* single tungsten adatom at the B-type step edge, with its triangular microfacet, on rhodium (111): transition-state theory on PBEsol (remark: the same calculation in r2SCAN+rVV10 missed its lab check on barriers; the adatom is metastable, as it's lower once it enters or rearranges the surface; the prefactor is assumed, and may be tenfold off; only a scale, as the barrier is under 3 kT) rate per path of descending the step by exchange (25 °C) 2.5e+11 s⁻¹, rate per path of descending the step by exchange (100 °C) 4e+11 s⁻¹, rate per path of descending the step by exchange (250 °C) 7e+11 s⁻¹, rate per path of descending the step by exchange (400 °C) 9.5e+11 s⁻¹
* monoclinic ZrO₂ [P2₁/c, monoclinic], V_Zr, net spin moment: 1 μB for charge -1, 0 μB for charge -2, metastable defect configuration for charge -1: HSE06 + one-dimensional multiphonon theory (remark: one charge is never the lowest (negative U); depends on where the coupling is taken; such values missed their lab check badly, and real capture can be far faster) direct multiphonon capture cross-section at 300 K (electron capture at charge -1) 3e-22 cm², direct multiphonon capture cross-section at 150 K (electron capture at charge -1) 6.7e-24 cm², direct multiphonon capture cross-section at 450 K (electron capture at charge -1) 5.1e-21 cm², direct multiphonon capture coefficient at 300 K (electron capture at charge -1) 2e-15 cm³/s, activation energy of the capture cross-section near 300 K (electron capture at charge -1) 0.17 eV
* the reaction BN(C(CH3)(NCH(CH3)2))(CH(CH3)2)* → iPr-amd* + B* on Co(0001), iPr-amd: N,N'-diisopropylacetamidinate: harmonic transition-state theory on optB88-vdW//rev-vdW-DF2 (remark: the same calculation in rev-vdW-DF2 missed its lab check on barriers) log10 of the forward rate constant in s⁻¹ (200 °C) -5.2, log10 of the forward rate constant in s⁻¹ (300 °C) -2.1, log10 of the forward rate constant in s⁻¹ (400 °C) 0.2, log10 of the backward rate constant in s⁻¹ (300 °C, per site at unit coverages) 9.0
* a free-standing (011) film of 8 cation layers cut from polar orthorhombic (Pca21) Hf0.5Zr0.5O2, polar axis c, Hf and Zr in alternate planes, with 1 H2O taken up on each face and 1 × (H⁺ taken off on the positive face and H⁺ added on the negative face) per 37 Å² cell: r2SCAN+rVV10 (remark: not checked against measurements; sensitive to the arrangement of H) vacuum level at the polarization's positive face minus that at its negative face 0.26 eV
* rutile TiO₂ with 2 Ti replaced by La and 1 oxygen vacancy in a supercell of 8 formula units, coherent epitaxial (101) film on MoO₂, most stable of the arrangements tested, P1 structure: r2SCAN+rVV10 (remark: not checked against measurements; the rutile cell is probably only metastable; the rutile cell is partly reconstructed; for one orientation of the dopants) mean bond length of Ti 1.879 Å, shortest bond of Ti 1.720 Å, effective coordination number of Ti 4.7, largest displacement of Ti from its ideal site 0.79 Å, mean bond length of La 2.422 Å, shortest bond of La 2.311 Å
* the gas-phase dissociative electron attachment e⁻ + MoCp(OH)2 → Mo(OH)2⁻ + Cp: PBE0-D3(BJ)//ωB97X-D3(BJ) (remark: not checked against measurements; a ground state's spin is unsure) thermochemical threshold energy at 0 K 2.78 eV
* LaCoGe3 [I4mm]: r²SCAN lattice constant a 4.342 Å, lattice constant c 9.847 Å [lab value: a = 4.35, c = 9.868 Å (diffraction)]
* CH₃NH/Mo₅Si₃(110) (Si-terminated): optB88-vdW//rev-vdW-DF2 (remark: the same calculation in rev-vdW-DF2 missed its lab check) formation energy (against CH4(g), NH3(g) and H2(g)) -0.47 eV
* amorphous In-Ga-Zn-O (In:Ga:Zn = 2:1:2), In atom (bonded to 4 O; to 5 O without the defect; 2.59 Å from the defect) at an O vacancy holding one H (charge +1; as H on metal; the missing O was bonded to 3 In and 1 Zn; nearest metals Zn at 1.8 Å, In at 2.2 Å, In at 2.4 Å, In at 2.6 Å and In at 3.2 Å): LAK on r2SCAN geometries (remark: such values missed their lab check, which had only other elements; a learned potential made the glass; the sign means little, as η is near 1) quadrupole coupling C_Q of ¹¹⁵In 233 MHz
* rutile GeO₂, N_O, charge +2, spin 1/2, about C1 symmetry, nucleus: O with 1 N at 1.41 Å and 3 Ge at 1.98 to 2.18 Å, 1.41 Å from the atom with the most spin: r2SCAN on HSE06 geometries (remark: this charge is never the stable one) quadrupole coupling eQVzz/h of ¹⁷O -13.1 MHz, net spin on the atom (in its Voronoi cell) 0.058 electrons
* amorphous SiO2 with 4.1 OH per nm², reaction C5H15N2Si* + H* → CH4 + C4H12N2Si* at a full inhibitor layer of tris(dimethylamino)(methyl)silane (bound by SiMe(NMe2)3 + H* → SiC5H15N2* + C2H7N; 1.4 per nm²), 1.45 nm² cell: transition-state theory on optB88-vdW//r2SCAN+rVV10 (remark: r2SCAN+rVV10 missed its lab check on layers' densities and losses; one patch of a glass that a learned potential made; the saddle may be that of another motion; the slab has a lower form) Arrhenius activation energy of the forward reaction (250 °C) 2.57 eV, log10 of the rate constant of the forward reaction in s⁻¹ (250 °C) -10.7, log10 of the reverse rate constant in s⁻¹ (250 °C) -17.1
* adsorbed MoOBr₄ on β-phase Mo₂N(001) with a mixed Mo–N termination: RPBE//rev-vdW-DF2 (remark: the same calculation in rev-vdW-DF2 missed its lab check) adsorption energy (negative if bound) -4.39 eV, formation energy (against Mo(s), HBr(g), H2O(g) and H2(g)) -5.34 eV
* gas-phase silylation Ru(EtCp)2 + SiH4 → Ru(EtCp)(SiH3) + EtCpH, EtCpH: 1-ethylcyclopentadiene: PBE0-D3(BJ)//ωB97X-D3(BJ) (remark: not checked against measurements) transition-state enthalpy at 298 K (relative to the separated reactants, singlet path, step 2 of 2) 135.0 kJ/mol
* gas-phase reaction Sb(OMe)3 → SbH(OMe)2 + HCHO: ωB97M-V//PBE0-D3(BJ) (remark: not checked against measurements) reaction enthalpy at 298 K 140.8 kJ/mol, Gibbs energy of reaction at 298 K and 1 bar 97 kJ/mol, Gibbs energy of reaction at 500 K and 1 bar 65 kJ/mol, Gibbs energy of reaction at 700 K and 1 bar 34 kJ/mol
* AlN [F-43m, cubic], Mn_Al at the ISF on the (111) plane, charge state -1: r²SCAN (remark: not checked against measurements) segregation energy (on the site nearest the fault plane, negative if bound, from the side of the polar fault on which the guest's energy is lower) 0.459 eV, segregation energy (on the lowest site near the fault, negative if bound, from the side of the polar fault on which the guest's energy is lower) -0.017 eV
* Si [Fd-3m], intrinsic stacking fault on (111), with 10×10²⁰ free electrons per cm³: r²SCAN expansion normal to the fault 0.007 Å
* bare rutile SnO2(110), reaction SiMe3(NMe2) → SiMe3* + NMe2* (dissociative adsorption), periodic surface cell, 1.29 nm²: HSE06-D3(BJ)//r2SCAN+rVV10 (remark: r2SCAN+rVV10 missed its lab check on barriers; a spin crossing wasn't calculated; charge probably enters the slab's conduction band, so it's sensitive to the k-mesh and method; its electronic state is in doubt; sensitive to the slab's thickness; the path was followed in a higher electronic state) reverse barrier 1.62 eV
* gadolinium-doped ZrO₂ in the polar Pca2_1 phase, Gd on 6.25% of cation sites with compensating V_O on 1.56% of O sites, (111) film, ε_xx = ε_yy = -1%, single SQS cell (Zr₃₀Gd₂O₆₃): HSE06 on r2SCAN+rVV10 geometries (remark: not checked against measurements; 4f levels left out) theoretical band gap (counting any defect levels) 5.06 eV
* CoSi₂(111) (bare, Si-Co-Si termination), intact adsorbed InCl3, coverage = 0.91/nm2: r2SCAN on r2SCAN+rVV10 geometries (remark: at best metastable, as a reacted form is lower) work function with the adsorbate 5.57 eV
* hydrolysis of the Si–O bond of SiF₃-OGe(OH)₃ (a cluster model of SiGe oxide) in aqueous solution, in neat water with 3 additional explicit waters, associative route: r2SCAN-D4/SMD//B3LYP-D4 (remark: this method missed its lab check) Gibbs energy of the reactant complex relative to the separated reactants (25 °C) 2.5 kJ/mol, Gibbs energy of the first transition state relative to the separated reactants (Si-O forms, 25 °C) 16.3 kJ/mol, Gibbs energy of the first intermediate relative to the separated reactants (adduct, 25 °C) 4.3 kJ/mol, Gibbs energy of the second transition state relative to the separated reactants (H transfer, 25 °C) 5.3 kJ/mol, Gibbs energy of the second intermediate relative to the separated reactants (adduct, 25 °C) -6.6 kJ/mol, Gibbs energy of the third transition state relative to the separated reactants (H transfer, 25 °C) 6.9 kJ/mol
* SrTiO₃ (perovskite), (110) film at -2% biaxial strain, space group Imm2, pseudocubic axes a ≤ b, single domain at 0 K and fixed strain: r2SCAN+rVV10 with PBEsol's Born charges and ε∞ (remark: this method missed its lab check; a very soft mode makes the permittivity uncertain normal to the film; functionals disagree over twofold along one direction; functionals disagree on whether it's polar; the cell is polar, so this may be a frozen ferroelectric's response; omits the quantum motion that keeps real SrTiO3 non-polar) mean static permittivity 570, static permittivity normal to the film 1150, static permittivity along a 800, static permittivity along b 800, static permittivity along c 116
* gaseous SiBr3⁺, singlet, cation of: tribromosilyl radical: ωB97X-D3(BJ) zero-point energy 0.122 eV
* interstitial H near the interface of amorphous Al2O3 on amorphous In3GaZn2O8, 5.8 Å into the amorphous Al2O3 from interface 1, bonded to 1 O at charge +1, bonded to 2 Al at charge -1: HSE06 (remark: one site in one model; one charge is only metastable; its depth differs with its charge; this method missed its lab check; includes rebonding) mass-weighted displacement ΔQ between the charge states (+1/-1) 9.8 amu^½ Å
* Mo [Im-3m, cubic], tin impurity atom on the (110) facet, Sn line density of one atom per 8.1 Å of ledge, unreconstructed vicinal (5 4 -1) face with ledges along [1-11] and terraces 11.5 Å across: RPBE on rescaled PBEsol geometries (remark: not checked against measurements) binding energy to the step (from its best terrace site to its best step site, positive if it gathers at steps) 0.21 eV, change in the step energy per length (on moving the Sn from the terrace to the step) -26 meV/Å, log10 of the ratio of its best step site's occupancy to its best terrace site's (dilute Boltzmann estimate at 25 °C) 3.6, log10 of the ratio of its best step site's occupancy to its best terrace site's (dilute Boltzmann estimate at 200 °C) 2.3, log10 of the ratio of its best step site's occupancy to its best terrace site's (dilute Boltzmann estimate at 400 °C) 1.6